Simulation summary

Formula	Space group	System	Theory	Remark	Result	experiment
Ag4Al3	Immm	-2% biaxial strain in the (001) plane	HSE06 hybrid DFT	-	volume 16.3 Å³/atom	-
tetragonal NaHSe (sodium hydroselenide)	I4mm, tetragonal	-	rev-vdW-DF2	without LO-TO splitting	highest zone-center phonon 2308 cm-1	-
rhombohedral NaLi2Ac3Sb3H3	R3, rhombohedral	-	PBEsol+SOC	doubtful: it includes the strain energy of another functional's geometry	formation energy -0.83 eV/atom	-
tetragonal PdNiSn4	P4/mmm, tetragonal	at 2 GPa	DFT (PBEsol)	without LO-TO splitting	highest zone-center phonon 183 cm-1	-
hexagonal MgCN2 (magnesium carbodiimide)	P6_3/mmc, hexagonal	at 3 GPa	r2SCAN meta-GGA	without LO-TO splitting	highest zone-center phonon 2339 cm-1	-
trigonal CaCdO2	P3_121, trigonal	on the lattice of SrCdO2	r2SCAN meta-GGA	-	lowest optical phonon at the zone centre (negative if imaginary) 71.91 cm⁻¹; mean electronic relative permittivity 4.037; long-wavelength refractive index (mean over directions) 2.009	-
Mg4SSe3	Pm-3m	-1.5% uniaxial strain along [001]	DFT-LDA	-	energy relative to the unstrained cell 1.841 meV/atom; uniaxial stress, positive in tension -2.062 GPa	-
cubic Ca3ZnO4	Pm-3m, cubic	-	rigid-ion Morse (force field)	-	volume 12.8 Å³/atom	-
rhombohedral potassium metaniobate	-	+4.5% shear strain between [11-20] and [1-100]	DFT (PBEsol)	-	static dielectric constant 97.6	unstrained KNbO3 (Amm2): static permittivity 1000 (single crystal, component paired with r42)
Tl2PdHgI6	C2/m	-	r2SCAN+SOC	-	formation energy -0.59 eV/atom	-
3R-tantalum disulphide	-	+2% biaxial strain in the (0001) plane	rVV10	-	volume 20.7 Å³/atom	unstrained TaS2 (Fmm2): volume 35.06 Å³/atom (diffraction)
rhombohedral InAlO3	R3m, rhombohedral	+0.5% uniaxial strain along [11-20]	r2SCAN meta-GGA	without LO-TO splitting	highest zone-center phonon 671 cm-1	-
trigonal Cu2ZrP2	P-3m1, trigonal	-	LAK	-	volume 16.0 Å³/atom	-
cubic Nb6InSn	Pm-3, cubic	-	r2SCAN meta-GGA	-	volume 18.7 Å³/atom	-
tetragonal WMo2Re	P4/mmm, tetragonal	-	r2SCAN meta-GGA	-	density 15.02 g/cm³; mean distance to the nearest neighbour 2.723 Å; lattice constant a 3.143 Å; lattice constant c 6.293 Å; mean distance from the Re site to its 8 nearest neighbours 2.723 Å	-
half-Heusler TiCoAs	F-43m	-	DFT (PBEsol)	-	bulk modulus 181 GPa	-
orthorhombic ordered Mg0.5Cd0.5S0.5Te0.5	Pmm2, orthorhombic	-3% biaxial strain in the (001) plane	PET-MAD-S 1.6+D3(BJ) (machine-learned potential)	-	volume 27.7 Å³/atom	-
trigonal LaLi2InO4	P-3m1, trigonal	-	r2SCAN meta-GGA	-	calculated smallest direct gap 2.483 eV	-
orthorhombic ordered Sn0.2Si0.8C	Imm2, orthorhombic	-	HISS	-	hole mass (harmonic mean over directions) 0.535 m_e	-
orthorhombic Zr2Fe2Al	Immm, orthorhombic	+3% uniaxial strain along [100]	HSE12	-	volume 16.1 Å³/atom	-
cubic Pt7Ni	Fm-3m, cubic	+2% biaxial strain in the (001) plane	PBEsol+SOC	-	density of states within about 0.2 eV of the Fermi level 1.629 states/eV per atom; largest spin moment on one atom 0.789 μB; largest orbital moment on one atom, in size 0.044 μB	-
cubic MnRuPdAl	F-43m, cubic	on the lattice of MnRuNiAl	HSE06 hybrid DFT	-	lowest optical phonon at the zone centre (negative if imaginary) 220.0 cm⁻¹	-
monoclinic In2Al3GaAs4P2	Cm, monoclinic	at 4 GPa	N12	-	volume 22.0 Å³/atom	-
tetragonal CaAuAg3	I4mm, tetragonal	-	PET-OMat-S (machine-learned potential)	-	elastic constant C11 59.44 GPa; elastic constant C12 63.56 GPa; elastic constant C13 56.41 GPa; elastic constant C33 97.77 GPa; elastic constant C44 19.46 GPa	-